First-principles data

| Compound | Space group | Case | experiment | Functional | Remark | Result |
|---|---|---|---|---|---|---|
| SnZrSe2Te2 | P-3m1, #164 | -3% isotropic strain within the (0001) plane | - | r2SCAN+rVV10 | - | mean density of states in a window of roughly ±0.2 eV centred on E_F 0.304 states/eV per atom |
| Na6CdSn2 | C2/m | -2% biaxial strain in the (100) plane | - | DFT (r2SCAN) | - | d_max from Na to its first coordination shell 3.955 Å; lattice strain perpendicular to the (100) planes 1.104 % |
| C4Br4S3 | P-1, #2 | - | - | rVV10 | doubtful | m_h* (harmonic average over directions) 2.631 m₀ |
| Sn4MgN5 | Immm, #71 | - | - | PET-MAD-S 1.6 (machine-learned potential) | without LO-TO splitting | highest Γ-point phonon frequency 504 cm⁻¹ |
| TiRhCoGe | R3m | - | - | hybrid DFT (HSE06) | - | largest local spin magnetic moment μ_spin 1.763 μ_B |
| Ir6WMoTi8 | I4/mmm, #139 | - | - | DFT-PBEsol | - | mean density of states in a window of roughly ±0.4 eV centred on E_F 0.885 states/eV per atom |
| NiRu3W2 | Cm, #8 | +2.4% isotropic strain within the (100) plane | - | optPBE-vdW | - | volume per atom 14.8 Å³/atom |
| NaHTe | P4/nmm, #129 | - | - | HSE06+D3 | - | calculated smallest direct gap 3.072 eV; median photon energy hν for optical transitions 6.499 eV |
| BiAgBa | P6_3/mmc, #194 | +3% isotropic strain within the (11-20) plane | - | DFT-PBEsol | - | lattice strain perpendicular to the (11-20) planes -1.763 % |
| Zn4AuAgNi6 | I4/mmm, #139 | in the unit cell of Pd6AgAuZn4 | - | hybrid DFT (HSE06) | - | mean density of states in a window of roughly ±0.4 eV centred on E_F 0.325 states/eV per atom |
| Ru3Ti4 | R-3, #148 | - | - | hybrid DFT (HSE06) | - | calculated band gap 0.00 eV |
| AlTi5ZrAs2 | Amm2, #38 | - | - | vdW-DF-C09 | doubtful: it includes the strain energy of another functional's geometry | E_f -0.60 eV atom⁻¹ |
| Fe7Ni | Pmmm | -2% biaxial strain in the (100) plane | - | DFT-PBEsol | - | mean density of states in a window of roughly ±0.2 eV centred on E_F 1.229 states/eV per atom; spin polarization around the Fermi energy -6.82 %; largest local spin magnetic moment μ_spin 2.500 μ_B; mean in-plane stress σ_∥ (positive = tensile) -3.259 GPa |
| ZrRu5VN7 | R3m, #160 | in the unit cell of VTi5ZrN7 | - | DFT (r2SCAN) | - | mean density of states in a window of roughly ±0.4 eV centred on E_F 0.527 states/eV per atom; spin polarization around the Fermi energy -0.91 %; largest local spin magnetic moment μ_spin 1.059 μ_B |
| NbNiGe2 | P4/nmm, #129 | ferromagnetic | - | AM05 | - | net spin moment 0.06 μ_B/atom |
| S8O | Pca2_1, #29 | - | - | HSE06+D3(BJ) | - | calculated band gap 3.28 eV |
| Ra4SrTe5 | R-3m | - | - | DFT-PBEsol | - | m_e* 0.37 m₀ |
| MnSr2O3 | C2/c, #15 | (001) plane strained biaxially by +2%, remaining dimensions unchanged | - | DFT (r2SCAN) | not the ground state | largest local spin magnetic moment μ_spin 4.301 μ_B; strain-induced change in total energy 6.897 meV per atom; mean in-plane stress σ_∥ (positive = tensile) 3.617 GPa |
| CS14 | R-3m | - | - | DD-r2SCANH | - | optical absorption threshold at 10 per micron 4.814 eV; power reflection coefficient at 589 nm 13.12 %; refractive index at a wavelength of 589 nm 2.136; extinction coefficient at 589 nm 0.000; refractive index at a wavelength of 193 nm 2.202; extinction coefficient at 193 nm 1.255 |
| Be8ZrTa3 | Fmmm | - | - | hybrid DFT (HSE06) | - | mean density of states in a window of roughly ±0.4 eV centred on E_F 0.276 states/eV per atom; G_H 148.0 GPa; Hill Young's modulus E_H 342.1 GPa; Voigt-Reuss-Hill Poisson ratio ν_VRH 0.156; v_L (polycrystal) 6.618 km/s; transverse sound velocity v_t of the polycrystalline aggregate 4.225 km/s |
| NbV4Au5 | P4/mmm | - | - | DFT-PBEsol | - | mean density of states in a window of roughly ±0.2 eV centred on E_F 1.152 states/eV per atom |
| CoPtNi2Si4 | I4mm | -1.2% biaxial strain in the (001) plane | - | DFT-PBEsol | - | mean density of states in a window of roughly ±0.2 eV centred on E_F 0.338 states/eV per atom; strain-induced change in total energy 3.292 meV per atom; mean in-plane stress σ_∥ (positive = tensile) -3.799 GPa |
| HgSe2 | Fm-3m | - | - | vdW-DF3-opt1 | - | mean density of states in a window of roughly ±0.2 eV centred on E_F 0.867 states/eV per atom; Fermi velocity averaged over the Fermi surface 5.962 10⁵ m/s |
| Al2Cr3MoC2 | P3m1, #156 | -0.5% isotropic strain within the (10-10) plane | - | HSEsol | - | calculated band gap 0.00 eV |
| Be4OsGe | F-43m | - | - | DFT-PBEsol | - | lowest zone-centre optic mode frequency (negative when imaginary) 174.7 cm⁻¹ |
| Fe2MnSiGe | Pmm2, #25 | - | - | DFT (r2SCAN) | - | net spin moment 1.48 μ_B/atom |
| C14H8S2 | P2_1/c, #14 | - | optical gap 3.25 eV (powder, absorption edge in diffuse reflectance) | B3PW91 | - | calculated smallest direct gap 3.941 eV |
| TaCoNi2 | Amm2 | +3% biaxial strain in the (001) plane | - | DFT-PBEsol | doubtful: two programs disagree under PBEsol | refractive index at a wavelength of 589 nm 4.776; extinction coefficient at 589 nm 4.162; extinction coefficient at 193 nm 2.432 |
| WPdSi | Pnma | - | - | MACE-MPA-0 (machine-learned potential) | doubtful: it relaxed to a cell whose proportions differ from the given one's by over 8% | G_H 52.34 GPa; Hill Young's modulus E_H 146.9 GPa; Voigt-Reuss-Hill Poisson ratio ν_VRH 0.403; v_L (polycrystal) 5.049 km/s; transverse sound velocity v_t of the polycrystalline aggregate 2.031 km/s; elastic Debye temperature θ_D 284.9 K |
| perovskite ScYO3 | - | uniaxial strain ε = -2% along [001] | - | DFT-PBEsol | - | volume per atom 12.0 Å³/atom |
| MoZr3C4 | I4/mmm, #139 | - | - | PET-MAD-S 1.6 (machine-learned potential) | - | G_H 136.5 GPa; Hill Young's modulus E_H 342.7 GPa; elastic stiffness coefficient c11 485.9 GPa; elastic stiffness coefficient c12 116.5 GPa; elastic stiffness coefficient c13 97.23 GPa; elastic stiffness coefficient c33 507.6 GPa |
| SnBrI | Pnma, #62 | - | - | r2SCAN+rVV10 | doubtful | m_h* (harmonic average over directions) 0.584 m₀ |